ordered Sn$_{0.1}$Si$_{0.4}$Ge$_{0.5}$ in Imm2, No. 44, (001) plane strained biaxially by -2% / PET-OMAD-S (machine-learned potential) / V/N 22 Å³ per atom
ordered PbZr$_{0.5}$Ti$_{0.5}$O$_{3}$ in Amm2, No. 38 / PBE / V/N 14 Å³ per atom
CdNa in Pmmn, No. 59 / PBEsol / V/N 24 Å³ per atom
ordered Mg$_{0.25}$Zn$_{0.75}$O in Cc, No. 9 / LDA / V/N 11 Å³ per atom
NiKPS$_{4}$ in P4$_{2}$/mnm, No. 136, (001) plane strained biaxially by +1% / PET-OMat-S (machine-learned potential) / V/N 28 Å³ per atom
TiLaO$_{2}$Se in P4/mmm, No. 123 / PBE / V/N 17 Å³ per atom
VW$_{3}$S$_{4}$Te$_{4}$ in Pm, No. 6 / r2SCAN+D3(BJ) / V/N 22 Å³ per atom
Zn$_{3}$HgCd$_{2}$Te$_{6}$ in P3m1, No. 156, 20% unlike-species pairs, P3m1 ordering / Stillinger-Weber (force field) / V/N 31 Å³ per atom
Cu$_{2}$Pt$_{2}$Co$_{3}$ in I4/mmm, No. 139 / PBE / V/N 13 Å³ per atom
ZrZnLa$_{2}$O$_{6}$ in R$\bar{3}$, No. 148 / MACE-MPA-0 (machine-learned potential) / V/N 14 Å³ per atom
Sn$_{5}$C$_{3}$Ge$_{2}$ in R3m, No. 160 / MACE-MPA-0 (machine-learned potential) / V/N 20 Å³ per atom
vacancy-ordered double perovskite Cs2SnBr6 in Fm-3m / PBEsol+D3 / V/N 33 Å³ per atom
ordered VTa$_{0.5}$Nb$_{0.5}$O$_{4}$ in Imm2, No. 44, moments aligned ferromagnetically / PBEsol / V/N 11 Å³ per atom
ordered Sn$_{0.5}$Ge$_{0.5}$O$_{2}$ in F$\bar{4}$3m, No. 216 / r2SCAN / V/N 25 Å³ per atom
CuCdMg$_{4}$O$_{6}$ in P2/m, No. 10 / PET-OMat-S (machine-learned potential) / V/N 10 Å³ per atom
V$_{5}$CN$_{4}$ in R$\bar{3}$m, No. 166, (11$\bar{2}$0) plane strained biaxially by -1% / PET-OMAD-S (machine-learned potential) / V/N 8 Å³ per atom
CuAgRbBr$_{4}$ in I$\bar{4}$m2, No. 119 / PBEsol / V/N 34 Å³ per atom
Sc$_{2}$AlN$_{3}$ in C2/m, No. 12, 50% unlike-species pairs, C2/m ordering / PET-MAD-S 1.6 (machine-learned potential) / V/N 10 Å³ per atom
Pb$_{2}$Si$_{4}$C$_{3}$Ge$_{3}$ in P3m1, No. 156 / optB88-vdW / V/N 18 Å³ per atom
ordered SnS$_{1.25}$Se$_{0.75}$ in Cm, No. 8, 33% unlike-species pairs, Cm ordering / PBE+D3(BJ) / V/N 24 Å³ per atom
NiPd in P-3m1, -1.5% uniaxial strain along [1-100] / PBE / V/N 13 Å³ per atom
MoTiN$_{2}$ in R$\bar{3}$m, No. 166 / PBE / V/N 10 Å³ per atom
Zr$_{2}$HfSiN$_{4}$ in Pmm2, No. 25 / SevenNet-l3i5 (machine-learned potential) / V/N 11 Å³ per atom
willemite-II trisilicon tetranitride, at 8 gigapascals / WC / V/N 9 Å³ per atom; vs experiment: Si3N4 (P63/m) at ambient pressure: volume = 10.40 Å³/atom (295 K, diffraction)
ordered Ga$_{0.5}$Al$_{0.5}$P in P3m1, No. 156, (11$\bar{2}$0) plane strained biaxially by +1.2% / GFN1-xTB (tight binding) / V/N 22 Å³ per atom
MgCd2Zn3O6 in Cm / r2SCAN / V/N 13 Å³ per atom
Al4PAs2Sb in P3m1 / PBEsol / V/N 24 Å³ per atom
ordered GaTe$_{0.5}$S$_{0.5}$ in Ima2, No. 46, (001) plane strained biaxially by +1.5% / PET-OMat-S (machine-learned potential) / V/N 27 Å³ per atom
silver cobaltite in R$\bar{3}$m, No. 166, +1.5% axial strain in the [0001] direction / PBEsol / V/N 11 Å³ per atom
alpha′-InAg$_{3}$ in Pm$\bar{3}$m, No. 221 / PBE / V/N 19 Å³ per atom; vs experiment: volume = 17.79 Å³/atom (diffraction)
InBAs2 in P-4m2, +1.5% biaxial strain in the (001) plane / PBEsol+D3(BJ) / V/N 20 Å³ per atom
stibnite-type bismuth sulphide, (001) plane strained biaxially by +1.2% / PBE+D3(BJ) / V/N 25 Å³ per atom; vs experiment: unstrained Bi2S3 (Pnma): volume = 24.91 Å³/atom (diffraction)